Mg₂Zn₃Te₂O₃ in P1, no. 1 by PBEsol → computed minimum direct band gap 0.753 eV
Ca₃STe₂ in P3̄m1, no. 164 by M06-SX → computed minimum direct band gap 3.345 eV, harmonic mean of the directional hole effective masses 0.376 m₀
C5H8Se3 in C2/c, on the lattice of C5H8Te3 by HSE06+D3 → computed minimum direct band gap 2.771 eV, harmonic mean of the directional hole effective masses 3.524 m₀
C₁₂H₁₀Cl₂HgN₂O₄ in P1̄, no. 2 by DSH → computed minimum direct band gap 5.363 eV
KSbSeTe in R3m, no. 160 by MN12-SX → computed minimum direct band gap 1.860 eV
chalcopyrite-type zinc silicon diphosphide, +0.8% biaxial strain in the (001) plane by TASK → computed minimum direct band gap 1.940 eV [experiment: unstrained ZnSiP2 (chalcopyrite, I-42d): smallest direct gap 2.98 eV (A transition, pseudodirect material)]
CH₄N₂Se in Pmc2₁, no. 26 by TPSS → computed minimum direct band gap 3.142 eV
carbon dioxide in P4₂/mnm, no. 136 by HSE12 → computed minimum direct band gap 9.253 eV
Ge₂H₆Cl₅SeTa in Cmc2₁, no. 36 by r2SCAN+D3(BJ) → computed minimum direct band gap 2.766 eV
silicon dioxide in P2₁, no. 4 by WC → computed minimum direct band gap 5.791 eV [experiment: SiO2 (P42/mnm): optical gap 8.75 eV (single crystal, 290 K, optical absorption threshold)]
BeZn₂Se₂Te in P3m1, no. 156, +0.75% biaxial strain in the (10-10) plane by GLLB-SC → computed minimum direct band gap 1.164 eV
SnGe₃Se₃Te in Pm, no. 6, +3.38% shear strain between [010] and [100] by GLLB-SC → computed minimum direct band gap 1.059 eV
C6H12N2O4 in P-1, at 4 GPa by LDA → computed minimum direct band gap 3.131 eV
hcp argon in P6₃/mmc, no. 194 by rVV10 → computed minimum direct band gap 8.328 eV [experiment: Ar (fcc, Fm-3m): band gap 14.2 eV]
C₆H₆N₄O₂ in P1̄, no. 2, +2% biaxial strain in the (100) plane by HISS → computed minimum direct band gap 4.701 eV
KAlSe₂ in I4̄2d, no. 122, at 6 GPa by GW (G0W0 from r2SCAN) → computed minimum direct band gap 4.512 eV
C6H16O4P2 in P-1 by rVV10 → computed minimum direct band gap 3.974 eV
sulphur in P2₁/c, no. 14, -2.4% biaxial strain in the (100) plane by r2SCAN+D3(BJ) → computed minimum direct band gap 2.562 eV
Cs₂AuBi in Cmcm, no. 63, -1.5% biaxial strain in the (001) plane by DD-RSH-CAM → computed minimum direct band gap 1.421 eV
Sr2SnO4 in P21/c, +1.6% uniaxial strain along [010] by PBE0 → computed minimum direct band gap 4.775 eV [experiment: unstrained Sr2SnO4 (Cmce): optical gap 4.6 eV (roughly, at an unstated temperature, by optical absorption)]
titanite-type CaGe2O5 in C2/c by HSE06 → computed minimum direct band gap 4.661 eV
ordered Ge₀.₅Sn₀.₅O₂ in C2, no. 5 by HSE06@PBE → computed minimum direct band gap 4.355 eV
C₅H₅N₃O in P1̄, no. 2, at 2 GPa by HSE06+D3(BJ) → computed minimum direct band gap 3.724 eV
MgCd₃Zn₂O₆ in Cm, no. 8 by r2SCAN+D4 → computed minimum direct band gap 0.757 eV